{"formula": "ordered ZnS0.25Se0.75", "sg": "P-43m", "case": "at 6 GPa", "xc": "DFT (r2SCAN)", "computed band gap Eg [eV]": 2.34}
{"formula": "CaHfNbIr2", "sg": "I-4m2", "xc": "DFT (r2SCAN)", "computed band gap Eg [eV]": 0.00}
{"formula": "chalcopyrite AgInTe2", "xc": "hybrid DFT (HSE06)", "computed band gap Eg [eV]": 0.96, "experimental value": "band gap 0.95 eV (chalcopyrite, thermal gap at 0 K)"}
{"formula": "BeZnCd4S6", "sg": "Cm", "xc": "DD-r2SCANH", "computed band gap Eg [eV]": 3.34}
{"formula": "Cu2InGaSe2Te2", "sg": "C2", "xc": "MS1", "computed band gap Eg [eV]": 0.15}
{"formula": "K2AsF5", "sg": "I4mm", "xc": "QSGW", "computed band gap Eg [eV]": 9.58}
{"formula": "B2CSe", "sg": "I-42d", "xc": "HSEsol", "computed band gap Eg [eV]": 1.50}
{"formula": "CsK2Cl3", "sg": "P-3m1", "case": "on the lattice of CsK2Br3", "xc": "DD-RSH-CAM", "computed band gap Eg [eV]": 8.45}
{"formula": "TaGeSi", "sg": "Fdd2", "xc": "vdW-DF-C09", "computed band gap Eg [eV]": 0.00, "experimental value": "TaGeSi (phase not stated): band gap 0 eV (metallic, no gap)"}
{"formula": "Ge8SiC", "sg": "Imm2", "xc": "DFT (LDA)", "computed band gap Eg [eV]": 0.00}
{"formula": "2H-WS2", "sg": "P63/mmc", "case": "+2% biaxial strain in the (0001) plane, other dimensions held", "xc": "DD-r2SCANH", "computed band gap Eg [eV]": 1.24, "experimental value": "unstrained WS2 (2H, P63/mmc): band gap 1.35 eV"}
{"formula": "Rb2MgI4", "sg": "I4/mmm", "case": "on the lattice of Cs2MgI4", "xc": "ωB97X", "computed band gap Eg [eV]": 7.89}
{"formula": "Hf3SnO8", "sg": "I-42m", "xc": "DFT-PBEsol", "remark": "doubtful: two programs disagree under PBEsol", "computed band gap Eg [eV]": 3.67}
{"formula": "Pb2MgSnTe4", "sg": "R-3m", "xc": "PBE0", "computed band gap Eg [eV]": 1.25}
{"formula": "HfZrVN2", "sg": "R3m", "case": "on the lattice of HfZrNbN2", "xc": "DFT (r2SCAN)", "computed band gap Eg [eV]": 0.00}
{"formula": "Lu2In2GaN5", "sg": "R-3m", "xc": "hybrid DFT (HSE06)", "computed band gap Eg [eV]": 2.31}
{"formula": "ordered Cd0.5Zn0.5Te", "sg": "Cm", "xc": "hybrid DFT (HSE06)", "computed band gap Eg [eV]": 1.74}
{"formula": "Ti4ZnC2P", "sg": "P-6m2", "xc": "DFT (r2SCAN)", "computed band gap Eg [eV]": 0.00}
{"formula": "MgScInZn", "sg": "Pmmm", "xc": "hybrid DFT (HSE06)", "computed band gap Eg [eV]": 0.00}
{"formula": "Mg2PbSiSb4", "sg": "I-4", "xc": "hybrid DFT (HSE06)", "computed band gap Eg [eV]": 0.68}
{"formula": "MgRuO4F", "sg": "C2/m", "xc": "hybrid DFT (HSE06)", "remark": "doubtful", "computed band gap Eg [eV]": 1.31}
{"formula": "IrPtSi2", "sg": "Pmc21", "xc": "BEEF-vdW", "computed band gap Eg [eV]": 0.00}
{"formula": "La3YAg4Te8", "sg": "P1", "xc": "optB88-vdW", "computed band gap Eg [eV]": 1.00}
{"formula": "Ti2Ir2RhPt3", "sg": "Fmmm", "xc": "DFT-PBEsol", "computed band gap Eg [eV]": 0.00}
{"formula": "BeS", "sg": "P42/mnm", "case": "+1% uniaxial strain along [001], other dimensions held", "xc": "hybrid DFT (HSE06)", "computed band gap Eg [eV]": 4.37, "experimental value": "unstrained BeS (F-43m): band gap 5.5 eV"}
{"formula": "ScAlWO6", "sg": "P312", "xc": "HISS", "computed band gap Eg [eV]": 5.06}
{"formula": "Hf4NiAl", "sg": "I422", "xc": "hybrid DFT (HSE06)", "computed band gap Eg [eV]": 0.00}
{"formula": "CdGa4P4Se", "sg": "R3m", "case": "+1% uniaxial strain along [0001]", "xc": "evGW@r2SCAN", "computed band gap Eg [eV]": 2.35}
{"formula": "YNbO4", "sg": "C2/m", "xc": "r2SCAN+D3(BJ)-ATM", "computed band gap Eg [eV]": 3.85, "experimental value": "YNbO4 (monoclinic fergusonite, C2/c): band gap 4.56 eV (powder, 300 K, diffuse reflectance)"}
{"formula": "cuprite (Cu2O)", "xc": "hybrid DFT (HSE06)", "computed band gap Eg [eV]": 2.05, "experimental value": "band gap 2.02 eV"}
{"formula": "K2Mg2Si2O7", "sg": "P-31m", "xc": "PBE0", "computed band gap Eg [eV]": 7.78}
{"formula": "La4Se3SCl4", "sg": "Pm", "xc": "evGW0@PBEsol", "computed band gap Eg [eV]": 2.90}